{"compound": "RbAgZrS3", "space_group": "Cmcm", "method": "DFT-HSE06", "computed band gap [eV]": 1.63}
{"compound": "Ba2YGaTe5", "space_group": "Cmc21", "method": "r2SCAN+rVV10", "computed band gap [eV]": 0.68, "experiment": "band gap 1.08 eV (powder, diffuse reflectance)"}
{"compound": "Lu2O2Se", "space_group": "P-3m1", "method": "DFT-HSE06", "computed band gap [eV]": 3.03}
{"compound": "Mn3Fe4(PO4)6", "space_group": "P-1", "method": "r2SCAN+U", "computed band gap [eV]": 1.47}
{"compound": "Ag2HgGeSe3S", "space_group": "Cm", "method": "r2SCAN+rVV10", "computed band gap [eV]": 0.30}
{"compound": "Lu2Zr2O7", "space_group": "C2/m", "method": "DFT-HSE06", "computed band gap [eV]": 5.82}
{"compound": "MnSe", "space_group": "P63mc", "method": "DFT-HSE06", "computed band gap [eV]": 3.28, "experiment": "MnSe (P63mc): band gap 3.5 eV (nanostructure, optical gap)"}
{"compound": "Ge5Te6", "space_group": "R-3m", "method": "DFT-HSE06", "computed band gap [eV]": 0.00}
{"compound": "Sc3Ga5O12", "space_group": "Ia-3d", "method": "G0W0 with spin-orbit coupling", "computed band gap [eV]": 6.28}
{"compound": "CdPt3O6", "space_group": "Cmmm", "method": "DFT-HSE06", "computed band gap [eV]": 1.21}
{"compound": "Cu2CdSiS4", "space_group": "I-42m", "method": "r2SCANh", "computed band gap [eV]": 2.15, "experiment": "Cu2CdSiS4 (orthorhombic, Pmn21): band gap 2.45 eV"}
{"compound": "AgMg2GaS4", "space_group": "Pmn21", "method": "DFT-HSE06", "computed band gap [eV]": 3.44}